We ran SevenNet-0 (machine-learned potential) on Sb_Al[0] in GaAlSb2 (R3m) (28-atom simulation cell, with respect to the elemental phases) and found that its defect formation enthalpy ΔHf is 1.0 eV.
We ran PBEsol on Ta2NbWO8 (P-1) and found that its volumetric mass density is 9.215 g/cm^3, its mean nearest-neighbour (NN) spacing is 2.000 Å, its a-axis length is 4.948 Å, its cell parameter along the b axis is 5.633 Å, its length of lattice vector c is 5.698 Å and its mean interatomic distance between niobium and its 6 nearest neighbouring atoms is 2.059 Å.
We ran PBE on the (11-20) surface of anti-CdCl2-type Y2C (t_film = 7.2 Å) and found that its electronic density of states near the Fermi level (within about 0.2 eV) is 0.893 states/eV per atom.
We ran PET-OMat-S (machine-learned potential) on the (010) surface of Ge2SeTe (Cm) (t_film = 8.1 Å) and found that its surface energy per unit area is 0.2 J m⁻².
When an isolated sheet of SnGeBi4Te8 (C2/m) (thickness of 2 layers) is calculated with LDA, the electron affinity χ is 4.3 eV.
Measurements on undoped YTaO4 (phase not stated) find an optical gap of 5.1 eV (absorbance spectrum). When N_O (next to 3 O, 2 Ta and 2 Y) in YTaO4 (P2_1) (substitution level 1/16) is calculated with PBEsol, the theoretical largest gap near EF is 2.190 eV and the theoretical energy gap between occupied and unoccupied states is 0.680 eV.
Experiment gives bulk CdMnTe2 (alloy, F-43m) a band gap of 2.1 eV (293 K, optical absorption edge). When the (11-20) surface of CdMnTe2 (P3m1) (t_film = 6.8 Å) is calculated with HSE06 (remark: not the ground state), the theoretical band gap is 2.1 eV.
We ran r2SCAN on ZnGeSn2O6 (R3) (remark: doubtful: it includes the strain energy of another functional's geometry) and found that its ΔHf is -1.6 eV/atom.
We ran r2SCAN on V_Ge[0] (site 1 of 4) in GeSi2 (Cm) (germanium-rich, 36 atoms/cell) (remark: doubtful: it includes the strain energy of another functional's geometry) and found that its defect formation enthalpy ΔHf is 3.7 eV.
We ran LDA on the (0001) surface of Li3Ga2 (R-3m) (18.4 Å film) and found that its WF is 4.2 eV.
When the (001) surface of OsSbSe (P2_1/c) (t_film = 11.8 Å) is calculated with PBEsol, the surface energy per unit area is 1.3 J m⁻².
When BiAsSb2Se3Te3 (Pm) is calculated with PBEsol+D3(BJ) (remark: doubtful: it includes the strain energy of another functional's geometry), the mixing enthalpy with respect to Cm Bi2Sb2Se3Te3 and Cm As2Sb2Se3Te3 is 9.509 meV per atom.